First-principles data

compound; symmetry; system; lab value; functional; remark; result
NbPt3Al2; P4/mmm, #123; (101) surface, 10.9 Å slab; -; HSE06; -; density of states within about 0.2 eV of the Fermi energy 0.344 states/eV per atom
NiCuAl2; Fm-3m, #225; -; -; PBEsol; -; unit cell dimension a 5.804 Å
Zr2NiP2; P63/mmc, #194; (11-20) surface, 3.7 Å slab; -; PBEsol+DMFT; -; "max. long-lived d moment (PM state) 0.068 μ_B; maximum short-time (τ = 0) d-shell moment 0.998 μ_B; QP mass enhancement 1.087"
Co4PdAl5; P4/mmm, #123; (110) surface, 4.0 Å slab; -; HSE06; doubtful: it includes the strain energy of another functional's geometry; surface energy γ 2.36 J/m²
IrCo2NiGa4; R-3m, #166; (10-10) surface, 3.6 Å slab; -; HSEsol; -; work function φ 4.36 eV
Sc8Ir2Cu3AuIn2; Pm, #6; -; -; SevenNet-l3i5 (machine-learned potential); -; "Voigt–Reuss–Hill shear modulus 19.23 GPa; polycrystalline Young's modulus (Hill) 53.71 GPa; highest Γ-point phonon frequency of the simulation cell 238.6 1/cm; mixing energy relative to Sc4IrCu2In and Sc4IrAu2In in the R-3m structure -9.596 meV per atom; ν (Hill average) 0.397; longitudinal sound velocity v_l (polycrystalline) 3.890 km/s"
α-As2Te3; C2/m, #12; -; band gap 0.46 eV (alpha, monoclinic); TASK; -; "calculated width of the largest electronic gap close to E_F 0.696 eV; calculated highest occupied to lowest unoccupied eigenvalue gap 0.696 eV"
W5Si3; C2/c, #15; -; -; r2SCAN; doubtful: a label or description may not fit the structure that was computed; unit cell dimension a 10.81 Å
V3Mo; Immm, #71; -; -; PBEsol; -; V/N 13.5 Å3/atom
AsSeCl; C2/m; sheet, 3 layers; -; HSE06+D3; -; "mean NN distance 2.529 Å; separation of the outermost nuclei along the surface normal 16.04 Å; mean interlayer distance 6.342 Å"
Fe7Co2; P-3m1; (10-10) surface, 10.3 Å film; -; LDA; -; magnetization M 2.32 μB/atom
TiMo3S5Se3; P3m1, #156; P atom occupying a Se lattice site (P_Se) (site 3 of 3), 1 out of 9; -; HSE06+D3(BJ); -; density of states within about 0.4 eV of the Fermi energy 0.122 states/eV per atom
Nb2VS6; P-31m; -; -; TM; -; magnetization M 0.19 μB/atom
InSn3; -; (0001)-oriented film, about 11 Å thick, with lead in place of the outermost indium; -; r2SCAN; doubtful; density of states within about 0.2 eV of the Fermi energy 0.614 states/eV per atom
Ti3Cu4Ge2; P31m; neutral Ge-on-Cu antisite (12-fold site), 27-atom cell, from the pure elements; -; AM05; doubtful: it includes the strain energy of another functional's geometry; E_f 0.02 eV
cotunnite-type CaF2; -; -; CaF2 (α, Fm-3m): formation enthalpy -1220.2 kJ/mol (298 K); PBEsol; -; formation energy from the elements -3.92 eV per atom
ordered WSe0.5Te1.5; Pmc21, #26; 2D form, 1L; -; HSE06; -; calculated energy band gap 1.60 eV
HfPo; P63/mmc, #194; (11-20) surface, 9.3 Å slab; -; r²SCAN+SOC; doubtful: it includes the strain energy of another functional's geometry; surface energy γ 0.62 J/m²
MnRuIrGe; F-43m, #216; neutral Ru-site vacancy (V_Ru), 32-atom simulation cell; -; PBEsol+DMFT; -; "max. long-lived d moment (PM state) 3.671 μ_B; maximum short-time (τ = 0) d-shell moment 3.812 μ_B"
β′-Mg9Si5; -; Mn atom occupying a Si lattice site (Mn_Si) (site 3 of 3), 1 out of 10; -; r2SCAN; -; substitution energy E_sub 2.13 eV
Ti4Co3; P63/m, #176; (0001) surface, 10.5 Å slab; -; r2SCAN; -; surface energy γ 2.34 J/m²
TaNb2W2Mo; -; (100)-oriented film, ~10 Å thick, indexed on the ordered crystal's axes; -; BLYP; -; work function φ 2.92 eV
GaAl4N2P3; I-4m2, #119; Pb atom occupying an Al lattice site (Pb_Al) (site 1 of 2), 1 out of 20; -; CAM-B3LYP; -; "calculated width of the largest electronic gap close to E_F 2.841 eV; calculated highest occupied to lowest unoccupied eigenvalue gap 2.841 eV; net μ_spin per cell 1 μ_B; highest spin magnetic moment among all atomic sites 0.192 μ_B"
Cu2GeS3; Cmc21, #36; (100) surface, 11.0 Å slab; bulk Cu2GeS3 (Cc): band gap 1.65 eV (powder, 295 K, quantum-efficiency edge); HSE06; -; calculated direct band gap 1.993 eV
ZrO2; Pbcn; -; ZrO2 (P21/c): volume 11.70 Å³/atom (diffraction); r2SCAN; -; V/N 12.4 Å3/atom
cubic Y2O3; -; Ce atom occupying an Y lattice site (Ce_Y) (site 1 of 2), 1 out of 16; -; optPBE-vdW; -; "net μ_spin per cell 1 μ_B; highest spin magnetic moment among all atomic sites 0.911 μ_B"
Sr2Ca4SeTe5; C2/m; -; -; HSE06; -; "crystal density 4.408 g/cm^3; mean NN distance 3.141 Å; unit cell dimension a 7.860 Å; length of lattice vector b 13.62 Å; length of lattice vector c 7.855 Å; angle between the a and c axes of the conventional cell 109.5 °"
CoCu8; I4/mmm, #139; (001) surface, 5.3 Å slab; -; r²SCAN+rVV10; -; magnetization M 0.19 μB/atom
Mg3Zn5S8; P3m1; P substituting for S (site 5 of 8), 1 in 24; -; LDA; doubtful: it includes the strain energy of another functional's geometry; substitution energy E_sub 3.79 eV
Cu3Au-type VIr3; -; -; -; SOGGA; -; density of states within about 0.4 eV of the Fermi energy 0.640 states/eV per atom
HfTe; -; (11-20)-oriented film, ~7 Å thick; -; PBEsol; -; "unit cell dimension a 3.847 Å; length of lattice vector b 6.391 Å; mean NN distance 2.820 Å; separation of the outermost nuclei along the surface normal 6.240 Å"
Hf4CN; Cmmm, #65; -; -; mBEEF; -; density of states within about 0.4 eV of the Fermi energy 0.472 states/eV per atom